Simulation summary

We ran r²SCAN on Au8Ag (I4/mmm) (-1% uniaxial deformation along [110]) and found that its volumetric mass density is 17.65 g/cm³.
We ran HSE on Sr3SnTe4 (Pmm2) and found that its atomic volume is 37 Å³ per atom.
When MgAl2SnO6 (P-3m1) is calculated with LDA, the atomic volume is 11 Å³ per atom.
We ran PET-OMat-S+D3(BJ) (machine-learned potential) on inverse perovskite Sr3GeO (Pnma) (-2.4% uniaxial deformation along [010]) and found that its atomic volume is 25 Å³ per atom. Measurements on unstrained Sr3GeO (Pnma) find a volume of 25.73 Å³/atom (diffraction).
We ran HSE on Rb2PdH6 (Fm-3m) and found that its theoretical band gap is 4.5 eV.
We ran GGA-PBEsol on Hf3Si3N8 (R3) (+1.5% isotropic strain within the (0001) plane) and found that its hole effective mass m_h* harmonically averaged over directions is 1.807 m_e, its strain energy is 4.710 meV/atom and its average in-plane stress (σ_xx + σ_yy)/2 (tensile > 0) is 4.347 GPa.
When HfNi3Si4 (Pm) is calculated with HSE, the DOS near E_F (about ±0.2 eV) is 0.260 states/eV per atom.
We ran r2SCAN+rVV10 on CdLa2MnO6 (R-3) and found that its G_VRH is 43.14 GPa, its E_VRH is 118.7 GPa, its single-crystal elastic constant C11 is 254.5 GPa, its single-crystal elastic constant C12 is 134.5 GPa, its single-crystal elastic constant C13 is 104.0 GPa and its single-crystal elastic constant C33 is 242.5 GPa.